| crystal | symmetry | case | expt. | theory | remark | ionization energy [eV] |
|---|---|---|---|---|---|---|
| LT-TiPtGe | - | (110) facet, 8.4 Å film | - | PBEsol | - | 4.29 |
| rock-salt BaO | Fm-3m | (001) surface, 16.8 Å film | BaO (Fm-3m): ionisation energy = 5 eV (photoemission threshold) | PBE | - | 3.09 |
| zincblende AlP | - | (110) facet, 9.7 Å film | - | HSEsol | - | 6.23 |
| AgCrP2Se6 | C2, no. 5 | two-dimensional crystal, 2 layers | - | r2SCAN | - | 5.51 |
| MgZn2S3 | P3m1 | (11-20) surface, 7.7 Å film | - | LDA | - | 6.19 |
| In2Ga2AlP5 | R3m, no. 160 | (11-20) facet, 7.9 Å film | - | revPBE+D3(BJ) | - | 5.36 |
| BN | P-6m2, no. 187 | two-dimensional crystal, 3 layers | - | r2SCAN | - | 6.01 |
| TiPtSi | Pnma | (010) surface, 3.8 Å film | - | HSE06 | - | 4.56 |
| Sb2SSeTe | R3m | sheet, 2 layers | - | HSE03 | doubtful | 5.44 |
| alpha-GeSe | Pnma | sheet, 2 layers | GeSe (orthorhombic (GeS-type, Pnma)): ionisation energy = 5.47 eV (photoemission) | HSE06@PBE | - | 4.80 |
| Mo2Te3S | Cm | sheet, 1 layer | - | r2SCAN | doubtful | 5.39 |
| ordered Ge0.75Si0.25 | P6_3mc, no. 186 | (10-10) facet, 13.7 Å film, hydrogen-capped | - | PBEsol | - | 4.34 |
| ordered HgSe0.5Te0.5 | Pmc2_1, no. 26 | (010) facet, 7.7 Å film | - | HSE06 | - | 5.33 |
| SnS2 | I-42d | (110) surface, 13.6 Å film | SnS2 (P-3m1): ionisation energy = 6.44 eV (single crystal, 300 K, slight surface contamination, possible band bending, XPS) | WC | - | 6.38 |
| TiO2 | - | (110)-oriented film, about 10 Å thick | - | r2SCAN | - | 7.76 |
| ordered InP0.5As0.5 | R3m, no. 160 | (11-20) facet, 6.4 Å film | - | PBE+D3(BJ) | - | 4.88 |
| ordered InP0.8As0.2 | I-4m2, no. 119 | (100) facet, 6.4 Å film | - | r2SCAN | - | 5.33 |
| ZnGeN2 | R3m, no. 160 | (11-20) facet, 9.6 Å film | - | PBE | - | 5.29 |
| InAlPAs | R3m, no. 160 | (11-20) facet, 8.2 Å film | - | revPBE | - | 5.24 |
| Ir2SbAsS2 | P2_1, no. 4 | (001) facet, 5.9 Å film | - | PBE | - | 4.87 |
| BiSbSeTe2 | C2/m, no. 12 | two-dimensional crystal, 2 layers | - | PBE+D3(BJ) | - | 4.91 |
| Al3PAs2 | I-4m2, no. 119 | (100) facet, 5.9 Å film | - | PBEsol | - | 5.53 |
| Bi2ScSbSe2Te4 | - | two-dimensional crystal | - | HSE06 | doubtful | 5.78 |
| SiO2 | - | (100)-oriented film, about 8 Å thick, with S for the outermost O | - | PBE+D3(BJ) | - | 4.39 |